DFT (r2SCAN) run on tetragonal ordered Mg₀.₄Hg₀.₄Zn₀.₂S (No. 119) (remark: without LO-TO splitting) finished: highest-frequency Γ mode without LO–TO splitting = 376 cm^-1
MACE-MPA-0 (machine-learned potential) run on Ti3Cu4 (I4/mmm), +1% uniaxial strain along [001], other dimensions held (remark: without LO-TO splitting) finished: highest-frequency Γ mode without LO–TO splitting = 279 cm^-1
GFN1-xTB (tight binding) run on tetragonal ordered Ga₀.₂Al₀.₈As (No. 119) (remark: without LO-TO splitting) finished: highest-frequency Γ mode without LO–TO splitting = 369 cm^-1
PET-OMAD-S (machine-learned potential) run on orthorhombic ordered W₀.₅Mo₀.₅Al (No. 65) (remark: without LO-TO splitting) finished: highest-frequency Γ mode without LO–TO splitting = 375 cm^-1
hybrid DFT (HSE06) run on trigonal Ta₂NbSiC₄ (No. 156) (remark: without LO-TO splitting) finished: highest-frequency Γ mode without LO–TO splitting = 732 cm^-1
DFT-PBEsol run on tetragonal HfPt₂Ag (No. 123) (remark: without LO-TO splitting) finished: highest-frequency Γ mode without LO–TO splitting = 181 cm^-1
DFT (r2SCAN) run on monoclinic Al₂GaB₂P₅ (No. 8) (remark: without LO-TO splitting) finished: highest-frequency Γ mode without LO–TO splitting = 687 cm^-1
MACE-MPA-0 (machine-learned potential) run on orthorhombic Ca₂Pd₂Li (No. 71) (remark: without LO-TO splitting) finished: highest-frequency Γ mode without LO–TO splitting = 368 cm^-1
rVV10 run on monoclinic ZrTe₂S₆ (No. 12), -2% equibiaxial strain in (001) (remark: without LO-TO splitting) finished: highest-frequency Γ mode without LO–TO splitting = 301 cm^-1
DFT-PBEsol run on GeSi4C5 (R3m) (remark: without LO-TO splitting) finished: highest-frequency Γ mode without LO–TO splitting = 917 cm^-1
PET-OMAD-S (machine-learned potential) run on tetragonal Y₃Ru₂Au (No. 123), uniaxial strain ∥ [100]: +1.5% (remark: without LO-TO splitting) finished: highest-frequency Γ mode without LO–TO splitting = 213 cm^-1
DFT-PBEsol run on KNaTeBr6 (P312), +1% uniaxial strain along [11-20] (remark: without LO-TO splitting) finished: highest-frequency Γ mode without LO–TO splitting = 198 cm^-1
DFT-PBEsol run on monoclinic Rb₂KInBr₄ (No. 10), uniaxial strain ∥ [001]: +1% (remark: without LO-TO splitting) finished: highest-frequency Γ mode without LO–TO splitting = 118 cm^-1
hybrid DFT (HSE06) run on orthorhombic scandium digermanide (No. 63) (remark: without LO-TO splitting) finished: highest-frequency Γ mode without LO–TO splitting = 280 cm^-1
hybrid DFT (HSE06) run on hexagonal InTi₅ (No. 187), 10 GPa (remark: without LO-TO splitting) finished: highest-frequency Γ mode without LO–TO splitting = 306 cm^-1
r2SCAN+D3(BJ) run on rhombohedral CaMgAsCl (No. 166), 3 GPa (remark: without LO-TO splitting) finished: highest-frequency Γ mode without LO–TO splitting = 314 cm^-1
hybrid DFT (HSE06) run on CsCl-type TiRu, sheared by +6.75% between the [001] and [110] axes (remark: without LO-TO splitting) finished: highest-frequency Γ mode without LO–TO splitting = 253 cm^-1
MACE-MPA-0 (machine-learned potential) run on cubic niobium dioxide (No. 205) (remark: without LO-TO splitting) finished: highest-frequency Γ mode without LO–TO splitting = 425 cm^-1
PET-MAD-S 1.6 (machine-learned potential) run on Ga6P2AsSb3 (P3m1), +3.6% uniaxial strain along [0001], other dimensions held (remark: without LO-TO splitting) finished: highest-frequency Γ mode without LO–TO splitting = 334 cm^-1
PET-OMAD-S+D3(BJ) (machine-learned potential) run on rhombohedral zirconium disulfide (No. 166), biaxially strained by +1% in the (0001) plane, cell otherwise fixed (remark: without LO-TO splitting) finished: highest-frequency Γ mode without LO–TO splitting = 347 cm^-1; vs experimental value: unstrained ZrS2 (1T trigonal, P-3m1): highest zone-centre phonon 334 cm⁻¹ (300 K, micro-Raman spectroscopy)
DFT-PBEsol run on trigonal cerium oxytelluride (No. 164) (remark: without LO-TO splitting) finished: highest-frequency Γ mode without LO–TO splitting = 351 cm^-1
DFT-PBEsol run on rhombohedral ordered Mg₀.₄Cd₀.₆Se₀.₂Te₀.₈ (No. 160) (remark: without LO-TO splitting) finished: highest-frequency Γ mode without LO–TO splitting = 296 cm^-1
DFT-PBEsol run on tetragonal YZnSn₂ (No. 129) (remark: without LO-TO splitting) finished: highest-frequency Γ mode without LO–TO splitting = 186 cm^-1
DFT (r2SCAN) run on MAX-phase niobium gallium carbide, +2.4% equibiaxial strain in (101̄0) (remark: without LO-TO splitting) finished: highest-frequency Γ mode without LO–TO splitting = 640 cm^-1
HISS+SOC run on CsKOsO4 (I-4), on the lattice of CsRbOsO4 (remark: without LO-TO splitting) finished: highest-frequency Γ mode without LO–TO splitting = 951 cm^-1
DFT-PBEsol run on orthorhombic ordered Sr₃Si₀.₅Ge₀.₅O (No. 44), 1 GPa (remark: without LO-TO splitting) finished: highest-frequency Γ mode without LO–TO splitting = 356 cm^-1
PET-OMAD-S (machine-learned potential) run on GeSi3 (Cmcm) (remark: without LO-TO splitting) finished: highest-frequency Γ mode without LO–TO splitting = 483 cm^-1; vs experimental value: Si0.75Ge0.25 (diamond-type random alloy, Fd-3m): highest zone-centre phonon 502 cm⁻¹ (film, 300 K, Raman scattering)
rVV10 run on rhombohedral CIN (No. 160), 3 GPa (remark: without LO-TO splitting) finished: highest-frequency Γ mode without LO–TO splitting = 2146 cm^-1; vs experimental value: CIN (R3m) at ambient pressure: highest zone-centre phonon 2172 cm⁻¹ (78 K, Raman)
SevenNet-0 (machine-learned potential) run on monoclinic La₂CrMoO₈ (No. 5), under uniaxial strain of +3% in the [001] direction, other dimensions fixed (remark: without LO-TO splitting) finished: highest-frequency Γ mode without LO–TO splitting = 789 cm^-1
DFT (r2SCAN) run on BaSrMgAs2 (Cmc21), at 1 GPa (remark: without LO-TO splitting) finished: highest-frequency Γ mode without LO–TO splitting = 277 cm^-1
PET-MAD-S 1.6+D3(BJ) (machine-learned potential) run on hexagonal bismuth selenobromide (No. 186), +1.5% equibiaxial strain in (0001) (remark: without LO-TO splitting) finished: highest-frequency Γ mode without LO–TO splitting = 184 cm^-1; vs experimental value: BiSeBr (Pnma): highest zone-centre phonon 180 cm⁻¹ (film, Raman)
PET-MAD-S 1.6 (machine-learned potential) run on orthorhombic PdCd (No. 62) (remark: without LO-TO splitting) finished: highest-frequency Γ mode without LO–TO splitting = 184 cm^-1